compound  symmetry  system  method  remark  result  experiment
SrOs4As12  Im-3  -  r²SCAN  -  formation energy -0.36 eV per atom  -
RbLu2O2F3  Cmmm  -  r²SCAN  -  volume 16.1 Å³ per atom  -
H2 K2 Pd1  I4/mmm, no. 139  -  the Wannier-Mott model (on r2SCAN's masses and permittivity)  -  radius of the exciton by the Wannier-Mott model 10.1 Å; binding energy of the exciton by the Wannier-Mott model 0.147 eV  -
La2Ga2Br  P63/mmc  -  r²SCAN  -  resistivity at 300 K 48.6 μΩ cm  -
chalcopyrite zinc tin diphosphide  I4̄2d, no. 122  -  a calculation of effective masses (r2SCAN on HSE06's structure, without spin-orbit coupling)  -  mean hole mass 0.42 mₑ; density-of-states mass of the electrons 0.10 mₑ; electron mass in the lightest direction 0.11 mₑ; electron mass in the heaviest direction 0.11 mₑ; electrons' distance to the next band at their edge 0.43 eV; density-of-states mass of the holes 1.20 mₑ  -
K1 Se4 Ta2  Imm2, no. 44  -  r²SCAN  -  volume 25.6 Å³ per atom  -
CsAuBr₃ perovskite  I4/mmm, no. 139  -  PBE0  -  calculated band gap 2.21 eV  band gap = 1.6 eV (optical measurement)
La1 Rh1 Si1  P4/nmm, no. 129  -  r²SCAN  -  density 6.77 g/cm³; energy above competing phases 51 meV/atom; cohesive energy 5.68 eV/atom; states at Fermi level 0.16 per eV per atom  -
Ba1 I1 N1 O6  Pmn2₁, no. 31  -  r2SCAN+rVV10  -  volume 17.3 Å³ per atom  -
B1 F5 Hg2  Imm2, no. 44  -  rev-vdW-DF2  -  density 6.20 g/cm³; energy above competing phases 7 meV/atom  -
Ca3 Pd1  Pnma, no. 62  -  r2SCAN, from the Fermi surface  -  mean plasma frequency 2.66 eV  -
Rh2Si3Te3  R-3  -  r2SCAN+rVV10  -  density 6.54 g/cm³; energy above competing phases 41 meV/atom; cohesive energy 4.62 eV/atom  -
Au2 Zn1 Zr1  Fm3̄m, no. 225  -  GGA-PBEsol  -  volume 17.4 Å³ per atom  -
TaRuAs  F-43m  temperature: 300  Boltzmann equation in PET-OMat, on a structure that the potential relaxed and DFT didn't  -  mean lattice thermal conductivity at 300 K by the Boltzmann equation in a learned potential 19.25 W/(m K); lattice thermal conductivity in its best direction at 300 K by the Boltzmann equation in a learned potential 19.25 W/(m K); lattice thermal conductivity in its worst direction at 300 K by the Boltzmann equation in a learned potential 19.25 W/(m K); ratio of the best direction's lattice thermal conductivity to the worst's at 300 K by the Boltzmann equation in a learned potential 1.00; mean lattice thermal conductivity with one isotope of each element at 300 K by the Boltzmann equation in a learned potential 19.45 W/(m K); mean width of the phonons, as a share of their frequency, at 300 K by the Boltzmann equation in a learned potential 0.5 %  -
Li2HfWO6  R3  -  r²SCAN  -  net magnetic moment 0.00 μB per atom  -
Hg2 Li3 Na1  P6/mmm, no. 191  -  r2SCAN, from the optical spectrum  -  plasma energy of the free electrons 5.86 eV  -
thorium nitride fluoride (ThNF)  R3̄m, no. 166  temperature: 300  r²SCAN  -  lattice thermal conductivity in its best direction at 300 K by the Boltzmann equation in r2SCAN 10.33 W/(m K); lattice thermal conductivity in its worst direction at 300 K by the Boltzmann equation in r2SCAN 4.69 W/(m K); ratio of the best direction's lattice thermal conductivity to the worst's at 300 K by the Boltzmann equation in r2SCAN 2.20; mean lattice thermal conductivity with one isotope of each element at 300 K by the Boltzmann equation in r2SCAN 8.45 W/(m K); mean width of the phonons, as a share of their frequency, at 300 K by the Boltzmann equation in r2SCAN 1.6 %; share of the lattice thermal conductivity that is tunnelling between modes at 300 K by the Boltzmann equation in r2SCAN 2 %  -
Cd1 Na2 O4 Pb1  P2/c, no. 13  temperature: 300  Boltzmann equation in PET-MAD, on a structure that the potential relaxed and DFT didn't  -  mean lattice thermal conductivity at 300 K by the Boltzmann equation in a learned potential 3.68 W/(m K); lattice thermal conductivity in its best direction at 300 K by the Boltzmann equation in a learned potential 4.78 W/(m K); lattice thermal conductivity in its worst direction at 300 K by the Boltzmann equation in a learned potential 2.61 W/(m K); ratio of the best direction's lattice thermal conductivity to the worst's at 300 K by the Boltzmann equation in a learned potential 1.83; mean lattice thermal conductivity with one isotope of each element at 300 K by the Boltzmann equation in a learned potential 3.70 W/(m K); mean width of the phonons, as a share of their frequency, at 300 K by the Boltzmann equation in a learned potential 3.7 %  -
strontium metavanadate (SrV₂O₆)  C2/m, no. 12  -  r²SCAN  -  volume 15.4 Å³ per atom  SrV2O6 (Pnma): volume = 12.49 Å³/atom (diffraction)
B2 O6 W1  Cm, no. 8  gap: HSE06, wavelength: 589, thickness: 500  r2SCAN with independent particles and HSE06's gap, where absorption reaches 1 per μm  by direct transitions alone, 0.43 eV above the indirect gap  photon energy at which absorption reaches 1 per μm 4.97 eV  -
B2 PdBe  Pm-3m  -  r2SCAN+rVV10, from the optical spectrum  -  plasma energy of the free electrons 7.31 eV  -
Ba1 Be1 O4 Si1  Cm, no. 8  -  r²SCAN  -  static dielectric constant 9.1  -
Ca1 Ir2 Si2  I4/mmm, no. 139  -  isotropic Eliashberg theory in PBEsol  -  superconducting temperature by isotropic Eliashberg theory 0.0 K  -
CrThGeO7  R3m  -  r2SCAN, of the electrons alone, at long wavelengths  -  refractive index 1.672; birefringence 0.031  -